First-principles data

PBE0@PBE gives ordered MoSe1.5Te0.5 [P3m1, #156] a calculated VBM–CBM gap of 1.65 eV. Experiment gives MoSe1.5Te0.5 (alloy, P63/mmc) an optical gap of 1.42 eV (1 layer, photoluminescence peak).
SevenNet-l3i5 (machine-learned potential) predicts that HfTa3NbC5 [I4mm] (-0.75% biaxial strain in the (100) plane) has a V/N of 11.4 A^3/atom.
HSEsol predicts that Na2H2OSe [Pm, #6] has a calculated Eg^dir of 3.873 eV.
bond-order (force field) predicts that ordered CdSe0.5Te0.5 [R3m, #160] (+2% biaxial strain in the (0001) plane) (remark: without LO-TO splitting) has a highest Γ-point phonon frequency of 209 cm^-1.
SevenNet-0 (machine-learned potential) predicts that Fe [Fm-3m] has a V/N of 10.7 A^3/atom. Measurements on it find a volume of 11.58 Å³/atom (diffraction).
PBEsol predicts that ZrMo2IrSi4 [Pm] has a ΔEf of -0.44 eV atom⁻¹.
PBE gives Pb2ZnSSe2 [Cm, #8] (remark: doubtful) a harmonic average of the effective mass of holes over crystal directions of 0.561 m₀.
PBEsol gives ordered Ta0.5Nb0.5C [P-6, #174] (on the lattice of TaNbN2) a density of states within about 0.4 eV of the Fermi energy of 0.579 states/eV per atom.
HSE06@PBE gives ordered Na1.5Li1.5Bi [P3m1, #156] a calculated Eg^dir of 0.631 eV.
GW (G0W0 from PBE) gives ordered GaP0.5As0.5 [Pm, #6] a calculated VBM–CBM gap of 1.70 eV. In the lab, GaP0.5As0.5 (alloy, F-43m) shows a band gap of 2.0 eV (300 K).
PBE predicts that PrRe2Fe6Ni4 [Immm, #71] has an a-axis length of 4.752 Å, a unit cell dimension b of 8.454 Å and a unit-cell edge length c of 8.616 Å.
PET-OMat-S (machine-learned potential) predicts that Mn6Pt5Ni [Pmmm, #47] has a lowest ω_opt(Γ) (< 0 if imaginary) of 48.15 cm^-1.
PBEsol predicts that a sheet of TlGaS2 (+1% biaxial strain in its plane) (remark: doubtful) has a conduction band minimum below the vacuum level of 5.45 eV.
PBEsol predicts that CaPd2 [Fd-3m, #227] (on the lattice of BaPd2) (remark: without LO-TO splitting) has a highest Γ-point phonon frequency of 183 cm^-1.
PBEsol gives RbYS2 [R-3m, #166] (-1% biaxial strain in the (11-20) plane) a lowest ω_opt(Γ) (< 0 if imaginary) of 81.50 cm^-1.
rigid-ion Morse (force field) gives MgSiO3 [R32, #155] (remark: without LO-TO splitting) a highest Γ-point phonon frequency of 914 cm^-1. As measured, MgSiO3 (R-3) has a highest zone-centre phonon of 802 cm⁻¹ (powder, 293 K, Raman spectroscopy).
PBEsol predicts that Ga2AlAs3 [P3m1, #156] has an a-axis length of 4.024 Å, a unit-cell edge length c of 9.846 Å, a density ρ of 4.706 g/cm3, a ⟨dNN⟩ of 2.461 Å, a shortest bond length from Al to its first coordination sphere of 2.459 Å and a distance from aluminum to the furthest atom in its first coordination sphere of 2.462 Å.
LDA gives 3R-GaSe (remark: without LO-TO splitting) a highest Γ-point phonon frequency of 317 cm^-1. Measurements on it find a highest zone-centre phonon of 307.4 cm⁻¹ (γ, single crystal, 298 K, A1 mode, Raman scattering).
HSE06@PBE predicts that PbGeO2 [Cm] (at 1 GPa) has a calculated VBM–CBM gap of 2.22 eV.
HSE06@PBE predicts that WMoSTe3 [P3m1, #156] (-1% uniaxial strain along [1-100]) has a calculated Eg^dir of 1.166 eV.
PBE+D3(BJ) predicts that MgAgZn2 [Fm-3m, #225] (at 12 GPa) has a V/N of 14.3 A^3/atom.
PBE gives Ge3Si5 [Cmm2] (at 2 GPa) an a-axis length of 7.817 Å, a unit cell dimension b of 7.827 Å, a unit-cell edge length c of 5.531 Å, a density ρ of 3.516 g/cm3, a ⟨dNN⟩ of 2.380 Å and a shortest bond length from Ge to its first coordination sphere of 2.406 Å.
PBE gives HgSb3 [Pm-3m] (on the lattice of HgBi3) a density of states within about 0.2 eV of the Fermi energy of 0.764 states/eV per atom.
PBE gives MgCdZn2O4 [Pm, #6] a calculated VBM–CBM gap of 0.81 eV.